Simulation summary

## BiLaO₂Br₂ (P4mm)
DFT-HSE06 results
calculated direct band gap: 3.41 eV
calculated SOC-corrected band gap: 2.60 eV
calculated minimum direct band gap with spin-orbit coupling: 2.94 eV

## C₁₈H₁₆BrN (P1̄)
DFT-HSE06 results
calculated direct band gap: 3.98 eV
calculated SOC-corrected band gap: 3.93 eV

## Na3Sr2NbSe6 (C2/m)
DFT-HSE06 results
calculated direct band gap: 1.60 eV
calculated SOC-corrected band gap: 1.29 eV
calculated minimum direct band gap with spin-orbit coupling: 1.44 eV

## Li6VO5Cl (F-43m)
DFT-HSE06 results
calculated direct band gap: 5.04 eV
calculated SOC-corrected band gap: 5.01 eV

## C₈H₈BrNO₂ (P2₁)
DFT-HSE06 results
calculated direct band gap: 3.57 eV
calculated SOC-corrected band gap: 3.35 eV

## CoSbSe (P2₁3)
DFT-HSE06 results
calculated direct band gap: 1.35 eV
calculated SOC-corrected band gap: 1.17 eV
calculated minimum direct band gap with spin-orbit coupling: 1.33 eV

## MnCsH₃ (P6₃/mmc)
DFT-r2SCAN results
calculated direct band gap: 1.26 eV

## beta-nickel pyroarsenate (C2/m)
DFT-HSE06 results
calculated direct band gap: 4.82 eV

## MnH₁₀As₄O₁₆ (P1̄)
DFT-HSE06 results
calculated direct band gap: 3.87 eV

## UAcPO₂ (Cmcm)
DFT-r2SCAN results
calculated direct band gap: 0.23 eV
calculated SOC-corrected band gap: 0.37 eV

## BePuO₅H (C2/c)
DFT-HSE06 results
calculated direct band gap: 3.01 eV

## TaLi₂NaSe₄ (P4̄2m)
r2SCAN+rVV10 results
calculated direct band gap: 3.02 eV
calculated SOC-corrected band gap: 2.82 eV

## Cr₂AlNa₃Se₆ (C2/m)
DFT-HSE06 results
calculated direct band gap: 1.99 eV

## TaCrRa₂O₆ (Fm3̄m)
r2SCAN+U results
calculated direct band gap: 2.73 eV
calculated SOC-corrected band gap: 2.67 eV

## C₁₃H₁₀BrN₃O₃ (P1̄)
DFT-HSE06 results
calculated direct band gap: 3.72 eV
calculated SOC-corrected band gap: 3.62 eV

## K2ReF6 (P-3m1)
GW (G₀W₀@r2SCAN) results
calculated direct band gap: 6.13 eV
Z factor at the valence band edge: 0.83
quasiparticle weight at the conduction band minimum: 0.82

## C₆H₆N₄S₂ (P2₁/c)
DFT-HSE06 results
calculated direct band gap: 3.62 eV
calculated SOC-corrected band gap: 3.62 eV

## CsCdNpTe3 (Cmcm)
DFT-HSE06 results
calculated direct band gap: 1.82 eV

## bayerite aluminum hydroxide
r2SCAN+rVV10 results
calculated direct band gap: 6.34 eV

## C₁₂H₁₄Cl₄CuF₂N₂ (P2₁/c)
DFT-HSE06 results
calculated direct band gap: 3.27 eV

## Ni2In-type CaF2 (P63/mmc)
GW (G₀W₀@r2SCAN) results
calculated direct band gap: 10.62 eV
Z factor at the valence band edge: 0.80
quasiparticle weight at the conduction band minimum: 0.88
experiment: CaF2 (Fm-3m): smallest direct gap 12.1 eV (far-UV reflectance)

## ULiRb₂Te₄ (P2/m)
r2SCAN+rVV10 results
calculated direct band gap: 0.52 eV
calculated SOC-corrected band gap: 0.41 eV

## TaInLi₄O₆ (C2)
DFT-HSE06 results
calculated direct band gap: 5.76 eV
calculated SOC-corrected band gap: 5.54 eV
calculated minimum direct band gap with spin-orbit coupling: 5.75 eV

## Cr₂LaCaO₆ (Pmn2₁)
DFT-HSE06 results
calculated direct band gap: 1.68 eV